Computed values

[PBE+D3] LiOH (P4/nmm), +1.5% axial strain in the [100] direction: volume = 8.5 Å3/atom; vs expt.: unstrained LiOH (P4/nmm): volume 9.08 Å³/atom (diffraction)
[PBE] YAl4N5 (R-3m): volume = 9.7 Å3/atom
[PBE] Ga3Al3N5P (P3m1), -0.5% uniaxial strain along [1-100]: volume = 12.4 Å3/atom
[r2SCAN] body-centered cubic La: volume = 38.6 Å3/atom; vs expt.: La (Fm-3m): volume 37.13 Å³/atom (diffraction)
[PBEsol] CuMnSb (I-4m2): volume = 17.8 Å3/atom
[PBEsol] SrMn2As2 (P-3m1), AFM, alternating (11-20) planes: volume = 21.4 Å3/atom
[SevenNet-l3i5 (machine-learned potential)] SrZn2Sb2 (P-3m1), -3% axial strain in the [11-20] direction: volume = 27.7 Å3/atom; vs expt.: unstrained SrZn2Sb2 (P-3m1): volume 27.06 Å³/atom (diffraction)
[PBE] Pd3Pt3GeSi2 (P-6): volume = 15.0 Å3/atom
[PBEsol] In3Ga2AlN6 (P3m1): volume = 13.2 Å3/atom
[r2SCAN+rVV10] PdPtS2 (R3m): volume = 17.6 Å3/atom
[r2SCAN+rVV10] h-BN, under an applied pressure of 3 GPa: volume = 8.3 Å3/atom; vs expt.: BN (P63/mmc) at ambient pressure: volume 9.04 Å³/atom (diffraction)
[LDA] MgS (P6_3mc): volume = 22.4 Å3/atom; vs expt.: MgS (Fm-3m): volume 17.61 Å³/atom (diffraction)
[r2SCAN] BeHg3Zn2S6 (Cm): volume = 21.7 Å3/atom
[PBEsol] Ge2ZrHfO6 (Pmm2): volume = 13.7 Å3/atom
[MACE-MPA-0 (machine-learned potential)] Mn3TeO6 (R-3), biaxially strained by +1% in the (0001) plane (remark: not the ground state): volume = 12.9 Å3/atom; vs expt.: unstrained Mn3TeO6 (R-3): volume 12.11 Å³/atom (293 K, diffraction)
[PBE] cubic perovskite BaTiO3, biaxially strained by +1% in the (111) plane: volume = 13.3 Å3/atom; vs expt.: unstrained BaTiO3 (Pm-3m): volume 12.89 Å³/atom (diffraction)
[r2SCAN] SiO2 (C2221), -4.5% biaxial strain in the (100) plane: volume = 13.4 Å3/atom; vs expt.: unstrained SiO2 (C2221): volume 15.08 Å³/atom (diffraction)
[rev-vdW-DF2] α-GeSe (Pnma), biaxially strained by -2.4% in the (100) plane: volume = 22.5 Å3/atom; vs expt.: unstrained GeSe (Pnma): volume 22.57 Å³/atom (diffraction)
[PET-OMAD-S (machine-learned potential)] ordered Sn0.5Ge0.5 (P6_3mc), biaxially strained by +2.4% in the (11-20) plane: volume = 29.4 Å3/atom
[PBE+D3(BJ)] Sr3Fe2O5Br2 (I4/mmm), +2.25% uniaxial strain along [001]: volume = 16.7 Å3/atom; vs expt.: unstrained Sr3Fe2O5Br2 (I4/mmm): volume 16.56 Å³/atom (diffraction)
[LDA] NiAs-type MoN (P6_3/mmc), -4.5% axial strain in the [0001] direction: volume = 9.5 Å3/atom; vs expt.: unstrained MoN (P63mc): volume 10.01 Å³/atom (diffraction)
[MACE-MPA-0 (machine-learned potential)] Ta3GeO8 (I-42m): volume = 11.6 Å3/atom
[PBE] BaSrRu2O6 (Amm2): volume = 13.1 Å3/atom
[PBEsol] CdMnSe2 (Cm): volume = 25.8 Å3/atom
[PBE] SbGaN2 (R3m): volume = 17.1 Å3/atom
[GFN1-xTB (tight binding)] ordered Si0.5Ge0.25Sn0.25 (R3m), +2.4% axial strain in the [1-100] direction: volume = 25.3 Å3/atom
[PBEsol] ScHfCu2 (P4/mmm), +1% axial strain in the [100] direction: volume = 16.5 Å3/atom
[r2SCAN] SrCu2O3 (Cmmm), biaxially strained by -3.6% in the (010) plane: volume = 12.6 Å3/atom
[PBE] CaF2-type CoSi2: volume = 12.8 Å3/atom; vs expt.: volume 12.87 Å³/atom (diffraction)
[PET-OMat-S (machine-learned potential)] ordered Cd0.5Hg0.5Te (R3m), -1.5% axial strain in the [1-100] direction: volume = 36.5 Å3/atom
[LDA] ScInAlN3 (P3m1), -1.5% axial strain in the [1-100] direction: volume = 10.4 Å3/atom
[PBE] FeCoAl2As2 (R-3m), -2% biaxial strain in the (11-20) plane: volume = 14.7 Å3/atom